Calculated properties

HISS gives a sheet of HfZrTi2S8 [C2/m] (1-layer) a calculated smallest direct gap of 1.667 eV and a hole mass (harmonic mean over directions) of 0.241 m_e.
HSEsol gives the (100) facet of bismuth(III) phosphate (BiPO4) [Cmcm] (film 3.5 angstroms in thickness) a calculated smallest direct gap of 4.782 eV.
HSEsol gives IrSiTe(100) [P2_1/c] (film 11.5 angstroms in thickness) a calculated smallest direct gap of 1.004 eV.
HSE06 hybrid DFT gives Sn2Ge3S2Se3(010) [Cm] (film 5.9 angstroms in thickness) a calculated smallest direct gap of 0.928 eV.
r2SCAN+SOC predicts that CsClF6 [R-3] has a calculated smallest direct gap of 3.673 eV.
HSEsol gives Mg2CdHgSe4(11-20) [P3m1] (film 4.3 angstroms in thickness) a calculated smallest direct gap of 3.089 eV.
HSE06 hybrid DFT gives In2GaAs2Sb [I-4m2] a calculated smallest direct gap of 0.243 eV.
HSE06 hybrid DFT gives BaAl2Te4(100) [P4/nbm] (film 16.9 angstroms in thickness) a calculated smallest direct gap of 2.585 eV.
HISS gives Cd2SnS2Se [P3m1] a calculated smallest direct gap of 1.639 eV.
GW (G₀W₀@PBEsol) gives a sheet of LaTlI [P-3m1] (2L) a calculated smallest direct gap of 1.708 eV.
TASK predicts that a sheet of vanadium oxyphosphate (VPO5) [P4/nmm] (1-layer) has a calculated smallest direct gap of 2.526 eV.
DFT-LDA gives zinc-blende boron phosphide(110) (film 9.6 angstroms in thickness) a calculated smallest direct gap of 1.390 eV. Experimentally, BP (F-43m) has a smallest direct gap of 4.25 eV (film, photo- and electroreflectance).